With DFT-PBE, we obtain for ordered W0.5Mo0.5Zn6 (space group R-3m) (-4.5% (0001) biaxial strain, out-of-plane dimension fixed) an average nearest-neighbor distance of 2.596 Å, a shortest Mo–neighbor distance in the first coordination shell of 2.598 Å and a longest center-to-vertex distance in the Mo coordination polyhedron of 2.678 Å.
Calculations on GaB6As5Sb2 (space group R3m) with PET-MAD-S 1.6 (machine-learned potential) yield an atomic volume of 16.2 Å^3/atom.
With SevenNet-l3i5 (machine-learned potential), we obtain for LaLuAl2O6 (space group P-3m1) a bulk modulus K of 162 GPa.
With DFT-PBE, we obtain for Ni5Ga2Al3 (space group P4/mmm) a formation energy from the elements of -0.55 eV/atom.
With DFT-PBEsol, we obtain for ordered MnSe0.5Te0.5 (space group P-6m2) (constrained to the Mn2STe lattice) (remark: doubtful) a DOS within ~0.2 eV of EF of 0.212 states/eV per atom.
With DFT-r2SCAN, we obtain for K3TaNb2O9 (space group P4/mmm) (remark: doubtful: it includes the strain energy of another functional's geometry) a formation energy from the elements of -2.86 eV/atom.
Calculations on YScInN3 (space group Imm2) with DFT-r2SCAN yield a calculated minimum direct band gap of 1.973 eV.
Calculations on HfTi5N6 (space group P-1) (biaxially strained by +2.4% in the (100) plane) with DFT-r2SCAN yield an a of 3.109 Å, a cell parameter along the b axis of 6.214 Å, a lattice parameter c of 6.746 Å, a volumetric mass density of 6.765 g/cm³, an average nearest-neighbor distance of 2.095 Å and a shortest Hf–neighbor distance in the first coordination shell of 2.162 Å.
With r²SCAN+rVV10, we obtain for BaSnS2 (space group P21/c) (+1% uniaxial strain along [010]) an electron effective mass m* of 0.68 m0.
With MACE-MPA-0 (machine-learned potential), we obtain for B1 LiCl (biaxially strained by +3% in the (110) plane) an atomic volume of 18.1 Å^3/atom. Experiment gives unstrained LiCl (Fm-3m) a volume of 17.00 Å³/atom (diffraction).
With PET-MAD-S 1.6 (machine-learned potential), we obtain for Al3N2As (space group P3m1) a bulk modulus K of 133 GPa.
Calculations on L12 MnPt3 (space group Pm-3m) (3 GPa) with DFT-r2SCAN yield a DOS within ~0.2 eV of EF of 0.701 states/eV per atom, an average Fermi velocity of 4.811 10⁵ m/s, a spin polarisation near the Fermi level of 21.87 % and a largest atomic spin magnetic moment of 4.028 μB. Experimentally, MnPt3 (Pm-3m) at ambient pressure has an ordered moment of 3.6 μB (for Mn).
With rigid-ion Morse (force field), we obtain for ordered Mg0.5Zn0.5O (space group Cm) (+1.5% uniaxial deformation along [010]) an atomic volume of 11.9 Å^3/atom.
Calculations on YTaAg2Cu8 (space group R3m) (biaxially strained by -2% in the (0001) plane) with SevenNet-l3i5 (machine-learned potential) yield an E_strained − E_unstrained of 7.202 meV atom⁻¹ and a mean in-plane stress σ∥ (positive = tensile) of -4.157 GPa.
Calculations on SnPtTe4 (space group P3m1) with TPSS (remark: doubtful: it includes the strain energy of another functional's geometry) yield a formation energy from the elements of -0.24 eV/atom.
Calculations on Ga5AlAs6 (space group R3) (biaxially strained by +3.6% in the (0001) plane) with PET-MAD-S 1.6 (machine-learned potential) yield an E_strained − E_unstrained of 26.69 meV atom⁻¹ and a mean in-plane stress σ∥ (positive = tensile) of 4.944 GPa.
With WC+SOC, we obtain for a sheet of Sc2Sn2S5 a calculated band gap Eg of 0.19 eV.
With DFT-PBEsol, we obtain for MgCd2HgTe4 (space group Cm) (-2.4% uniaxial deformation along [001]) an atomic volume of 33.6 Å^3/atom.
Calculations on TiV4Si3 (space group I4/mcm) (biaxially strained by -1.2% in the (001) plane) with DFT-PBE (remark: doubtful: the average over energy may be far from the value at the Fermi level itself, and can even change the other way) yield a DOS within ~0.4 eV of EF of 0.862 states/eV per atom.
With PBE0@PBE, we obtain for MgCd2ZnTe4 (space group Cm) a calculated band gap Eg of 2.42 eV.
With PET-OMat-S (machine-learned potential), we obtain for RuFe3Si4 (space group R3) (biaxially strained by -0.5% in the (0001) plane) (remark: without LO-TO splitting) a top zone-centre optical mode of 457 1/cm.
With DFT-PBE, we obtain for SrFe3Ge (space group P4/nmm) an a of 5.723 Å and a lattice parameter c of 5.373 Å.
With PET-OMat-S (machine-learned potential), we obtain for tetragonal TlS (space group I4/mcm) an atomic volume of 27.7 Å^3/atom. Measurements on it find a volume of 25.76 Å³/atom (diffraction).
With DFT-HSE06, we obtain for an isolated sheet of MoS2 (uniaxial strain of +3% parallel to the shortest primitive vector, no Poisson relaxation) a calculated minimum direct band gap of 2.101 eV.
Calculations on LaYO3 (space group P3m1) (biaxially strained by -2.4% in the (0001) plane) with DFT-PBEsol yield an atomic volume of 14.3 Å^3/atom.
With RPBE, we obtain for LuTaO4 (space group P-4m2) a calculated minimum direct band gap of 2.710 eV.
Calculations on Sr2ZrRuO6 (space group P4/mbm) with SevenNet-0 (machine-learned potential) yield an atomic volume of 13.5 Å^3/atom.
With DFT (LDA), we obtain for HfZr3Se8 (space group R-3m) (remark: doubtful: it includes the strain energy of another functional's geometry) a formation energy from the elements of -1.05 eV/atom.
Calculations on Li2CaGeO4 (space group I-42m) (-1% biaxial strain in the (001) plane) with SevenNet-l3i5 (machine-learned potential) yield an E_strained − E_unstrained of 0.914 meV atom⁻¹ and a mean in-plane stress σ∥ (positive = tensile) of -1.256 GPa.
Calculations on NbC (space group P-6m2) with DFT-PBE yield a DOS within ~0.2 eV of EF of 0.819 states/eV per atom and an average Fermi velocity of 3.659 10⁵ m/s.
Calculations on ordered In0.5Al0.5P (space group P3m1) with DFT (LDA) yield a calculated minimum direct band gap of 1.581 eV. Measurements on In0.5Al0.5P (alloy, F-43m) find a smallest direct gap of 2.69 eV (film, 5 K).
With LAK, we obtain for an isolated sheet of WS2 (remark: without LO-TO splitting) a top zone-centre optical mode of 431 1/cm.